DFT results

Formula & Symmetry & System & Theory & Remark & Result & observed \\
\hline
HfGe2 & Cmcm & (010) surface, slab: large & the study of adsorption in HSE06 (starting from r2SCAN's structures) & - & DFT-HSE06 adsorption energy of atomic sulfur -1.17 eV & - \\
trigonal CaMn$_{2}$Bi$_{2}$ & P$\bar{3}$m1 & - & r²SCAN & - & bulk elastic modulus 42 GPa & bulk modulus = 38.6 GPa (trigonal La2O3-type, single crystal, 296 K, single-crystal XRD compression curve) \\
tetragonal lead titanium oxide & P4mm & - & HSE06 & - & calculated E$_{g}$ 3.06 eV & - \\
orthorhombic Ca$_{2}$HfO$_{4}$ & Pbam & neutral O vacancy, in the oxygen-rich limit & r²SCAN & - & formation energy E$_{f}$ 7.03 eV & - \\
MgCdZn2Se4 & I-4 & - & r2SCAN+rVV10 & - & atomic volume 24.7 Å3/atom & - \\
triclinic Nb$_{48}$BeSi$_{15}$ & P1 & - & r²SCAN & - & density 7.49 g/cc; energy above the lowest-energy combination of other phases 22 meV/atom; atomisation energy per atom 6.43 eV/atom; DOS at E$_{F}$ 0.60 per eV per atom & - \\
cubic Co$_{2}$CrIn & Fm$\bar{3}$m & - & r²SCAN & - & density 8.65 g/cc; energy above the lowest-energy combination of other phases 209 meV/atom; atomisation energy per atom 3.63 eV/atom; DOS at E$_{F}$ 0.83 per eV per atom & - \\
BiMg2O4 & Fd-3m & (111) surface & r²SCAN & - & surface energy per unit area 1.17 J/m2 & - \\
orthorhombic Ca$_{3}$Ga$_{2}$O$_{6}$ & Pmc2$_{1}$ & - & r²SCAN & - & density 4.56 g/cc; energy above the lowest-energy combination of other phases 101 meV/atom; atomisation energy per atom 5.28 eV/atom & - \\
cubic NaPd$_{3}$O$_{4}$(100) surface & Pm$\bar{3}$n & sites: 1 & the study of adsorption in the RPA (on RPBE's orbitals and r2SCAN's structures) & - & ΔE_H* (RPA) -2.17 eV & - \\
Hf4AlC3 & P63/mmc & neutral Al vacancy, Al-rich & r²SCAN & - & formation energy E$_{f}$ 2.95 eV & - \\
orthorhombic ZnZr$_{6}$N$_{4}$ & Cmcm & interstitial He atom & r²SCAN & - & binding energy of a single interstitial He atom -2.86 eV; ΔV on adding one He atom 4.3 Å³; Δμ$_{tot}$ of the cell upon incorporation of a single He atom 0.00 μB & - \\
monoclinic Tl$_{2}$Zr$_{3}$Te$_{6}$ & C2/m & - & r²SCAN & - & atomic volume 33.0 Å3/atom & - \\
rhombohedral calcium tin oxide (CaSnO$_{3}$) & R$\bar{3}$ & - & DD-RSH-CAM with spin-orbit coupling & - & calculated E$_{g}$ 6.32 eV & band gap = 4.4 eV (powder, optical absorption) \\
TiIr3O8 & Immm & - & r²SCAN & - & shear modulus of elasticity 99 GPa; E 267 GPa & - \\
BaEr2NiO5 & Immm & - & r2SCAN+U & 4f moments left out & magnetic moment per atom 0.00 μB per atom & - \\
orthorhombic copper germanium telluride (Cu$_{2}$GeTe$_{3}$) & Imm2 & - & LDA & - & shear modulus of elasticity 26 GPa; E 68 GPa & - \\
tetragonal Cu$_{2}$CdO$_{4}$ & I4$_{1}$/a & - & r2SCAN+U & - & enthalpy of formation -0.85 eV/atom & - \\
monoclinic Ca$_{3}$La$_{2}$Ag$_{3}$VF$_{18}$ & Pm & - & r²SCAN & the magnetic order is undecided & magnetic moment per atom 0.07 μB per atom & - \\
Al2TeS2 & I41md & - & r²SCAN & - & atomic volume 25.8 Å3/atom & - \\
Cu2ZnSnS4 & I-42m & interstitial Na & a hydrogen-like model (on r2SCAN's band mass) & a hydrogen-like estimate & donor level below the CBM 0.02 eV; depth of the defect's deepest level from the nearer band edge 0.02 eV & - \\
monoclinic Ba$_{2}$NdBiO$_{6}$ & C2/m & - & HSE06 & 4f levels left out & calculated minimum direct band gap 3.64 eV & - \\
monoclinic Tb$_{4}$Ag$_{4}$Ga$_{2}$Al$_{6}$H & P2 & spin polarization neglected & r²SCAN & - & density 7.15 g/cc; DOS at E$_{F}$ 0.312 per eV per atom & - \\
Ti2MoSi6 & C222 & - & r²SCAN & - & shear modulus of elasticity 147 GPa; E 343 GPa & - \\